Formula	Space group	System	Method	Remark	Mean atomic volume [Å³ per atom]	lab value
hexagonal SnMn$_3$	P6$_3$/mmc, hexagonal	-0.5% biaxial strain in the (0001) plane	MACE-MPA-0 (machine-learned potential)	-	14	-
cubic TaBaO$_3$	Pm$\bar{3}$m, cubic	+2% biaxial strain in the (111) plane	LDA	-	14	-
MoSTe	P-3m1	-	LDA	-	21	-
Sb	Pm-3m	at 6 GPa	LDA	-	26	Sb (Pm-3m) at ambient pressure: volume 31.55 Å³/atom (diffraction)
monoclinic PdPtSi$_2$	P2$_1$/m, monoclinic	-0.5% uniaxial strain along [100]	PET-OMat-S (machine-learned potential)	-	15	-
cubic AgNi$_4$Er	F$\bar{4}$3m, cubic	-1% biaxial strain in the (001) plane	PET-OMat-S (machine-learned potential)	-	14	-
cubic diamond (carbon)	-	-	vdW-DF-cx	-	6	volume 5.67 Å³/atom (313 K, diffraction)
FePt	Pm-3m	-	PBEsol	not the ground state	14	FePt (P4/mmm): volume 13.80 Å³/atom (diffraction)
orthorhombic titanium orthosilicate	Cmmm, orthorhombic	-2% biaxial strain in the (001) plane	rigid-ion Morse (force field)	-	9	-
trigonal GeSiC$_2$	P3m1, trigonal	-	GFN1-xTB (tight binding)	-	12	-
RhAl2	Fm-3m	-	r²SCAN	-	16	-
trigonal Nb$_2$TaCN$_2$	P3m1, trigonal	+0.5% biaxial strain in the (0001) plane	PBEsol	-	11	-
tetragonal GaB$_2$P$_3$	I$\bar{4}$m2, tetragonal	-	PET-OMAD-S (machine-learned potential)	-	14	-
orthorhombic CdYCsSe$_3$	Cmcm, orthorhombic	+1% biaxial strain in the (010) plane	AM05	-	32	unstrained CdYCsSe3 (Cmcm): volume 30.91 Å³/atom (153 K, diffraction)
trigonal ZnCdMg$_2$O$_4$	P3m1, trigonal	-	PBE	-	13	-
monoclinic InB$_7$N$_8$	Cm, monoclinic	-	r2SCAN+D3(BJ)	-	11	-